Ge (germanium)
functional: PBEsol0
calculated band-gap energy: 0.72 eV

CoZnTe2 (space group P-4m2, No. 115), +3% isotropic strain within the (001) plane
functional: B3LYP
calculated band-gap energy: 2.33 eV

wurtzite Si0.5Ge0.5 (space group P63mc, No. 186), ε_[11-20] = +1.2%, uniaxial
functional: HSE06 hybrid DFT
remark: doubtful: the step to a band edge, which was taken from another method's bands, may not hold here
calculated band-gap energy: 0.87 eV
experimental value: Si0.5Ge0.5 (alloy, amorphous): optical gap = 1.45 eV (film, hydrogenated a-Si,Ge:H, about 50 at.% Ge, glow discharge, Tauc plot)

Mn2ReCSn (space group P4/mmm, No. 123)
functional: SCAN
calculated band-gap energy: 0.00 eV

MgTaNbO6 (space group P42nm, No. 102), +1.5% isotropic strain within the (001) plane
functional: mBJ
calculated band-gap energy: 3.38 eV

AlH3 (aluminum trihydride) (space group R-3c, No. 167)
functional: r2SCAN meta-GGA
calculated band-gap energy: 3.09 eV
experimental value: optical gap = 3.72 eV (powder, UV-vis diffuse reflectance absorption edge)

ordered Zr0.5Hf0.5O2 (space group P-4m2, No. 115)
functional: HSE06@PBE
calculated band-gap energy: 6.30 eV

Bi2O2Se (bismuth oxyselenide) (space group I4/mmm, No. 139)
functional: DFT (PBEsol)
calculated band-gap energy: 0.44 eV

In2NP (space group P3m1), -0.8% biaxial strain in the (10-10) plane
functional: DFT-LDA
calculated band-gap energy: 0.00 eV

Ge6O (space group P-31m, No. 162), at p = 5 GPa
functional: r2SCAN meta-GGA
calculated band-gap energy: 0.00 eV

NdPd2As2 (space group I4/mmm, No. 139)
functional: DFT (PBEsol)
calculated band-gap energy: 0.00 eV

CaMgRb2F6 (space group Fm-3m, No. 225), ε_[001] = -0.5%, uniaxial
functional: HSE06@PBE
calculated band-gap energy: 8.93 eV

Zr3Se2S4 (space group P-1), +1% biaxial strain in the (001) plane
functional: DFT-LDA
calculated band-gap energy: 0.57 eV

Ruddlesden-Popper Sr2SnO4 (space group I4/mmm), +1.5% biaxial strain in the (001) plane
functional: LAK
calculated band-gap energy: 3.27 eV
experimental value: unstrained Sr2SnO4 (Cmce): optical gap = 4.6 eV (roughly, at an unstated temperature, by optical absorption)

ordered Ga0.5Al0.5P0.5As0.5 (space group P3m1, No. 156), +0.5% isotropic strain within the (0001) plane
functional: GW (G0W0 from PBE)
calculated band-gap energy: 1.74 eV

ordered Ba0.5Sr0.5ZrO3 (space group P4/mmm, No. 123), at p = 4.5 GPa
functional: rSCAN
calculated band-gap energy: 3.84 eV